CsRb3O4 (space group C2) by PBEsol → polycrystalline shear wave velocity 1.649 km/s, Debye temperature ΘD from the average sound velocity 195.3 K
LiCd2AlO4 (space group I-42m, tetragonal) by HSE06 → calculated min. direct gap 2.958 eV
trigonal selenium (space group P3121, trigonal), at 4 GPa by HSE12 → calculated min. direct gap 1.273 eV [measured: Se (P3221) at ambient pressure: smallest direct gap 1.95 eV (at an unstated temperature)]
Ag4TiGeS6 (space group P1, triclinic) by r²SCAN0 → enthalpy of mixing ΔH_mix from the Cc end members Ag2GeS3 and Ag2TiS3 -3.144 meV per atom
BaSr2ZrAl2O9 (space group P-3m1), -0.5% biaxial strain in the (0001) plane by r²SCAN → lowest optical-branch frequency at the BZ center (negative for an imaginary mode) 109.0 cm⁻¹
delta-AuSn (space group P63/mmc), +1% uniaxial strain along [1-100] by r²SCAN → lowest optical-branch frequency at the BZ center (negative for an imaginary mode) 47.95 cm⁻¹
Hf3TaC (space group Pm-3m, cubic) by PBEsol → cell volume per atom 17.7 Å³ per atom
BiGaO3 (space group Pcca, orthorhombic), +1.2% uniaxial strain along [001] by r²SCAN → longest Ga–neighbour distance in the first coordination sphere 1.869 angstrom, mean transverse normal strain -0.300 %
Hg7Se6Te (space group R3m), on the lattice of Cd7Se6Te by r²SCAN → average nearest-neighbor distance 2.666 angstrom, average Hg-site bond length (4 nearest neighbors) 2.684 angstrom
K2HfTaO6 (space group Fm-3m) by r²SCAN (remark: doubtful) → dimensionless electron–phonon coupling λel-ph 0.124, electronic mean free path at T = 300 K 6.449 nm
BeCd3TeSe3 (space group R3m, rhombohedral) by r²SCAN → E_form -0.69 eV/atom
Ag2ZnSiS2Se2 (space group Fmm2, orthorhombic) by r²SCAN-L → E_form -0.47 eV/atom